{"compound": "AuInSn", "space_group": "C2/m", "method": "LDA", "remark": "doubtful: it includes the strain energy of another functional's geometry", "formation energy [eV/atom]": -0.11}
{"compound": "(1 0 0) BrMnP surface", "space_group": "Pca21, no. 29", "system": "11.7-Å-thick slab", "method": "PBE", "remark": "not the ground state", "mean distance to the nearest neighbour [Å]": 2.306, "distance between the film's outermost nuclei [Å]": 13.24, "shortest distance between two atoms [Å]": 2.171}
{"compound": "ordered PbHf0.5Ti0.5O3", "space_group": "P4mm, no. 99", "system": "neutral Hf self-interstitial (Hf_i), simulation box of 30 atoms", "method": "HSE06", "remark": "doubtful", "calculated widest gap near the Fermi level [eV]": 0.924}
{"compound": "RuIr", "space_group": "P-6m2", "system": "neutral H interstitial, 36-atom cell, Ir-rich", "method": "SevenNet-l3i5 (machine-learned potential)", "formation energy [eV]": 1.14}
{"compound": "Fe3Mo3N", "space_group": "Fd-3m, no. 227", "method": "PBE", "remark": "not the ground state", "lattice constant a [Å]": 11.01, "measured": "a = 11.078 Å (powder X-ray diffraction)"}
{"compound": "LaCuOSe", "space_group": "P4/nmm", "system": "(100) surface, 6.1 Å film", "method": "PBE+D3", "surface energy [J/m2]": 1.03}
{"compound": "PtRu3", "space_group": "Imm2, no. 44", "method": "r2SCAN", "formation energy [eV/atom]": 0.06}
{"compound": "(11-20) ordered CdS0.25Se0.25Te0.5 surface", "space_group": "R3m, no. 160", "system": "8.8-Å-thick slab", "method": "PBEsol", "calculated smallest direct gap [eV]": 1.371}
{"compound": "NbSe8W3", "space_group": "Pmm2, no. 25", "system": "neutral vacant Se site (VSe) (site 2 of 4), 24-atom host supercell, chemical potentials taken from the elemental phases", "method": "r²SCAN+D3(BJ)", "formation energy [eV]": 2.98}
{"compound": "(0 1 0) Ga2In2Sr surface", "space_group": "Imm2, no. 44", "system": "9.8-Å-thick slab", "method": "PBE+D4", "calculated band gap [eV]": 0.00}
{"compound": "(1 1 0) Al3Au3Ni2 surface", "space_group": "P4mm, no. 99", "system": "4.6-Å-thick slab", "method": "PBEsol", "work function [eV]": 4.72}
{"compound": "MgSiO3", "space_group": "C2/m", "system": "(001) surface, 5.5 Å film", "method": "PBEsol", "ionization energy [eV]": 6.45}